{"compound": "Cd6HgTe7", "space_group": "R3m", "system": "+3% uniaxial strain along [0001]", "method": "PBE", "average transverse strain [%]": -0.795}
{"compound": "fluorite-type cobalt disilicide", "space_group": "Fm-3m, #225", "method": "rSCAN", "volume per atom [Å³ per atom]": 12.6, "expt.": "volume = 12.87 Å³/atom (diffraction)"}
{"compound": "γ-silicon nitride", "space_group": "Fd-3m, #227", "method": "PBEsol", "remark": "without LO-TO splitting", "maximum zone-center phonon frequency (no LO-TO splitting) [1/cm]": 954, "expt.": "Si3N4 (P63/m): highest zone-centre phonon = 1047 cm⁻¹ (Raman)"}
{"compound": "HfN", "space_group": "P63/mmc", "method": "PBEsol", "remark": "without LO-TO splitting", "maximum zone-center phonon frequency (no LO-TO splitting) [1/cm]": 668}
{"compound": "La3Pb", "space_group": "Pm-3m", "method": "MACE-MPA-0 (machine-learned potential)", "formation enthalpy [eV atom⁻¹]": -0.39}
{"compound": "wurtzite SiGe", "method": "Tersoff (force field)", "total-energy difference E − E_Pm [meV/atom]": 0.67}
{"compound": "WTaAg2", "space_group": "Imm2", "method": "PBEsol", "lattice constant a [Å]": 3.039, "cell parameter along the b axis [Å]": 4.869, "length of lattice vector c [Å]": 9.167, "calculated density [g/cm3]": 14.21, "mean nearest-neighbour (NN) spacing [Å]": 2.671, "min. Ag–1NN distance [Å]": 2.754}
{"compound": "InNaO", "space_group": "P4/mmm", "method": "PBE", "formation enthalpy [eV atom⁻¹]": -0.91}
{"compound": "TeMoO6", "space_group": "P4/mmm, #123", "system": "pressure: 2.5 GPa", "method": "r²SCAN", "volume per atom [Å³ per atom]": 13.3}
{"compound": "TaO2F (tantalum dioxyfluoride)", "space_group": "P42/mmc, #131", "system": "+3% biaxial strain parallel to (001)", "method": "SCAN", "calculated energy band gap [eV]": 2.23, "expt.": "unstrained TaO2F (Pm-3m): optical gap = 4.1 eV (powder, diffuse reflectance)"}
{"compound": "BaCaF4 (barium calcium fluoride)", "space_group": "R-3m, #166", "system": "+1% biaxial strain parallel to (0001)", "method": "PET-MAD-S 1.6 (machine-learned potential)", "volume per atom [Å³ per atom]": 16.8}
{"compound": "Ga3Al2As4Sb", "space_group": "R3m, #160", "system": "+0.8% biaxial strain parallel to (0001)", "method": "PBEsol", "E_strained − E_unstrained [meV/atom]": 1.289, "mean in-plane normal stress in the tension-positive convention [GPa]": 1.146}